Calculated properties

## VPt2 (space group Cmcm)
HSE06 results
calculated energy gap: 0.00 eV

## MgCdCu (space group P4/nmm)
PET-MAD-S 1.6 (machine-learned potential) results
shear modulus (VRH average): 23.34 GPa
Young's modulus E in the Hill approximation: 62.28 GPa
stiffness matrix element C11: 89.36 GPa
stiffness matrix element C12: 58.91 GPa
stiffness matrix element C13: 55.51 GPa
stiffness matrix element C33: 62.53 GPa

## Sc2SiGeTe6 (space group R3)
r2SCAN+D3(BJ) results
electron band mass: 0.69 m0

## rhombohedral La2TiTe (space group R-3m), on the lattice of La2IrTe
PBEsol+SOC results
D(E) averaged from about 0.2 eV below to about 0.2 eV above E_F: 1.450 states/eV per atom
highest spin magnetic moment among all atomic sites: 1.219 Bohr magnetons
max. abs. orbital moment on a single atom: 0.026 Bohr magnetons

## tetragonal CsLiCdS2 (space group I-4m2)
LAK results
V/N: 26.7 Å³ per atom

## orthorhombic KGeO2H (space group Cmcm)
r2SCAN results
V/N: 22.8 Å³ per atom

## rhombohedral La2FeZnO6 (space group R-3), at 20 GPa
r2SCAN-L results
magnetic moment per atom: 0.20 μB/atom

## MnP-type nickel germanide, +3% uniaxial strain along [010]
rev-vdW-DF2 results
V/N: 13.6 Å³ per atom
lab value: unstrained NiGe (Pnma): volume 13.40 Å³/atom (diffraction)

## CsMgAgS2 (space group Cmme), +3% biaxial strain in the (010) plane
HISS+SOC results
V/N: 29.1 Å³ per atom

## tetragonal LuScTi4Co6 (space group I4/mmm)
MACE-MPA-0 (machine-learned potential) results
V/N: 14.2 Å³ per atom

## orthorhombic Al2B3N5 (space group Imm2), +1% biaxial strain in the (001) plane
PET-OMAD-S+D3(BJ) (machine-learned potential) results
Tr(κ_L)/3 at 300 K: 98.82 W/mK
average lattice thermal conductivity of the isotopically pure crystal at 300 K: 102.3 W/mK

## SrCaO2 (space group R-3m)
rigid-ion Morse (force field) results
V/N: 15.2 Å³ per atom

## tetragonal TlNaCdSnS4 (space group I-4)
PBEsol results
elastic Debye temperature θ_D: 150.9 K

## half-Heusler HfNiPb
r2SCAN0 results
calculated energy gap: 0.97 eV

## Zn3SeTe2 (space group Imm2)
Stillinger-Weber (force field) results
incompressibility: 69 GPa

## tetragonal ZrTaTi2Ge2 (space group P4mm)
r2SCAN results
theoretical density: 8.323 g/cc
mean distance to the closest neighbouring atom: 2.681 Å
cell length a: 3.722 Å
cell parameter along the c axis: 7.391 Å
mean distance between the titanium site and the 8 closest atoms: 2.653 Å

## Nb2Ni3RhAl6 (space group I4mm), at 10 GPa
HSE06 results
D(E) averaged from about 0.4 eV below to about 0.4 eV above E_F: 0.340 states/eV per atom

## K2RbIrH6 (space group Fm-3m)
PBEsol results
mean electronic dielectric constant ε_∞: 3.470
directionally averaged long-wavelength refractive index: 1.863
birefringence Δn (n_e − n_o): 0.000

## tetragonal tungsten(VI) oxide (space group P4/ncc), -3% uniaxial strain along [110]
rev-vdW-DF2 results
calculated E_g (direct): 1.346 eV
lab value: unstrained WO3 (P21/c): smallest direct gap 3.5 eV (direct optical gap, photoelectrochemical)

## tetragonal ordered Sn0.5Si0.5P (space group I-42d)
LDA results
remark: doubtful: it includes the strain energy of another functional's geometry
E_f: 0.03 eV atom⁻¹

## tetragonal V2SiO5 (space group I41/amd), -1.5% uniaxial strain along [001]
PBEsol results
D(E) averaged from about 0.4 eV below to about 0.4 eV above E_F: 0.599 states/eV per atom
degree of spin polarisation around E_F: 78.13 %
highest spin magnetic moment among all atomic sites: 1.423 Bohr magnetons
strain-induced change in total energy: 1.325 meV/atom
uniaxial stress σ (positive in tension): -2.525 GPa

## Ta4C (space group I41/amd)
HSE03+SOC results
D(E) averaged from about 0.2 eV below to about 0.2 eV above E_F: 0.383 states/eV per atom

## tetragonal Ba2CaAl (space group P4/mmm), on the lattice of Sr2CaAl
HISS+SOC results
D(E) averaged from about 0.2 eV below to about 0.2 eV above E_F: 0.621 states/eV per atom

## CaSnTe2 (space group P4/mmm)
PBEsol results
incompressibility: 44 GPa